Computed values

Within r²SCAN, ordered Mg0.5Zn0.5S in I-42d, #122 is found to have a r2SCAN-calculated ε_inf of 4.51. Within r²SCAN, 1T-SiS2 in P-3m1, #164 is found to have a r2SCAN-calculated ε_inf of 5.77. Within r²SCAN, delafossite CuAlO2 in R-3m is found to have a r2SCAN-calculated ε_inf of 5.27. When CuAlO2 (R-3m) is measured, the electronic permittivity is 5.1 (single crystal, in the basal plane, fit to refractive-index dispersion from interference fringes). LaY2O3Br3 in C2/m, #12 was studied in r²SCAN, where its r2SCAN-calculated ε_inf equals 3.88. YOBr in P4/nmm was studied in r²SCAN, where its r2SCAN-calculated ε_inf equals 3.78. Within r²SCAN, YOCl in R-3m is found to have a r2SCAN-calculated ε_inf of 3.34. Within r²SCAN, RbLuW2O8 in P-3m1, #164 is found to have a r2SCAN-calculated ε_inf of 2.77. Within r²SCAN, MgO in Fm-3m is found to have a r2SCAN-calculated ε_inf of 3.00. Experimentally, it has an electronic permittivity of 2.95 (table mostly at 300 K). Within r²SCAN, Li3AgCl4 in Cm, #8 is found to have a r2SCAN-calculated ε_inf of 2.43. Within r²SCAN, LiAgF6 in R-3 is found to have a r2SCAN-calculated ε_inf of 3.56. Within r²SCAN, Li3AlP2 in Cmce, #64 is found to have a r2SCAN-calculated ε_inf of 6.29. B1 NaCl was studied in r²SCAN, where its r2SCAN-calculated ε_inf equals 2.41. When it is measured, the electronic permittivity is 2.25 (table mostly at 300 K).